First-principles data

[SevenNet-l3i5 (machine-learned potential)] cubic Cr3GaO (Pm-3m, No. 221), at a pressure of 5 GPa: volume = 9.9 Å³ per atom
[PBEsol] B20 ruthenium monosilicide, at a pressure of 3 GPa: volume = 12.7 Å³ per atom
[PET-OMat-S (machine-learned potential)] tetragonal Ba2InTaO6 (barium indium tantalate) (P4/mmm, No. 123), biaxial ε∥ = -0.5%, (110) plane: volume = 14.8 Å³ per atom
[r2SCAN] rhombohedral NaTaO3 (sodium tantalate) (R3c, No. 161): volume = 11.8 Å³ per atom; vs lab value: NaTaO3 (Pnma): volume = 12.54 Å³/atom (diffraction)
[LAK] Sr2HfPbO6 (Fm-3m): volume = 14.8 Å³ per atom
[LDA] cubic SrHfO3 (Pm-3m): volume = 13.5 Å³ per atom
[MACE-MPA-0 (machine-learned potential)] orthorhombic FeNiB2 (Amm2, No. 38): volume = 7.8 Å³ per atom
[PET-OMat-S (machine-learned potential)] PtPdSi2 (P4/mmm): volume = 14.4 Å³ per atom
[SevenNet-l3i5 (machine-learned potential)] monoclinic Ti7NiSi8 (Cm, No. 8), biaxial ε∥ = -3%, (001) plane: volume = 14.4 Å³ per atom
[MACE-MPA-0 (machine-learned potential)] Co2Pd (P-3m1), -0.75% biaxial strain in the (0001) plane: volume = 12.5 Å³ per atom
[MACE-MPA-0 (machine-learned potential)] beta-cobalt: volume = 10.9 Å³ per atom; vs lab value: volume = 11.13 Å³/atom (diffraction)
[rev-vdW-DF2] Al2Ga3N3As2 (R3m): volume = 15.8 Å³ per atom